ordered Cd0.25Hg0.75Se in P-43m
functional: DFT-r2SCAN
cell volume per atom: 29.5 A^3/atom

V2YLaO6 in P4/mmm
functional: DFT-r2SCAN
remark: not the ground state; doubtful
cell volume per atom: 11.5 A^3/atom

wurtzite CdTe in P63mc
functional: DFT-PBE
cell volume per atom: 36.4 A^3/atom
observed: CdTe (F-43m): volume = 34.01 Å³/atom (diffraction)

Hg3Bi2 in P-3m1
functional: DFT-PBE
cell volume per atom: 34.3 A^3/atom

wurtzite ZnSe in P63mc, +1% uniaxial strain along [0001]
functional: PET-OMAD-S (machine-learned potential)
cell volume per atom: 22.5 A^3/atom
observed: unstrained ZnSe (P63mc): volume = 22.39 Å³/atom (diffraction)

Bi2Mg2Ca in P-3m1
functional: DFT-PBEsol
cell volume per atom: 29.5 A^3/atom
observed: volume = 29.76 Å³/atom (diffraction)

ordered Pt2Ge0.5Si0.5 in P-6m2, pressure: 6 GPa
functional: DFT (LDA)
cell volume per atom: 14.2 A^3/atom

NaGdGa6 in P4/mmm, -1.5% biaxial strain in the (110) plane
functional: DFT-PBE
cell volume per atom: 19.4 A^3/atom

monoclinic hafnium oxide in P21/c
functional: SevenNet-0 (machine-learned potential)
cell volume per atom: 11.6 A^3/atom
observed: volume = 11.53 Å³/atom (diffraction)

ordered Ga0.5Al0.5Sb in P3m1
functional: DFT-PBEsol
cell volume per atom: 28.8 A^3/atom

Sr2AlNbO6 (strontium aluminum niobate) in P4/mmm
functional: DFT-PBEsol
cell volume per atom: 12.0 A^3/atom

Sc3InN4 in C2/m, -2% biaxial strain in the (001) plane
functional: PET-MAD-S 1.6 (machine-learned potential)
cell volume per atom: 11.3 A^3/atom